Simulation summary

| crystal | symmetry | case | functional | remark | valence band maximum below the vacuum level [eV] | experiment |
|---|---|---|---|---|---|---|
| LuVAs2Cl2 | Pm | sheet, 1 layer | PBE+D3(BJ) | doubtful | 5.39 | - |
| GeSc2SeTe3 | Imm2 | (010) surface, 8.8 Å film | revPBE | - | 4.52 | - |
| cesium hexaiodostannate(IV) double perovskite | - | (111) facet, 13.3 Å film | PBEsol+D3 | - | 5.55 | Cs2SnI6 (Fm-3m): ionisation energy = 5.94 eV (powder, 300 K, UPS) |
| GeZrO4 | P2_1/m | (010) facet, 7.4 Å film | WC | - | 7.02 | - |
| AlGa2AsSb2 | Imm2 | (100) facet, 8.6 Å film | PBE+D3(BJ) | - | 4.64 | - |
| anatase TiO2 | I41/amd | (110) surface, 12.0 Å film | r2SCAN+rVV10 | - | 7.06 | TiO2 (anatase, I41/amd): ionisation energy = 7.3 eV (valence band maximum relative to vacuum) |
| 2H-tin(IV) sulfide | P-3m1 | two-dimensional crystal, 3 layers | PBE+D3(BJ) | - | 6.68 | SnS2 (P-3m1): ionisation energy = 6.54 eV |
| Pb4GeSeTe4 | R3m | (11-20) surface, 8.8 Å film | PBE | - | 4.69 | - |
| Al2NP | P3m1 | (11-20) facet, 10.5 Å film | PBE | - | 5.02 | - |
| AlBN2 | P3m1 | (11-20) facet, 4.3 Å film | LDA | - | 5.22 | - |
| PtSnS4 | C2/m | two-dimensional crystal, 2 layers | PBE+D3(BJ) | - | 5.99 | - |
| In3NPAs | Cm | (010) facet, 4.0 Å film | r2SCAN | - | 5.52 | - |
| HfAgRbTe3 | P2_1/m | (010) facet, 12.5 Å film | PBE | - | 4.60 | - |
| sodium bismuth disulfide | R-3m | (11-20) facet, 6.0 Å film | PBE+D3 | - | 4.34 | - |
| GeSb2STe3 | R3m | two-dimensional crystal, 1 layer | LDA | doubtful | 4.72 | - |
| cubic sodium tetrathioantimonate | - | (001) facet, 10.7 Å film | r2SCAN | - | 6.52 | - |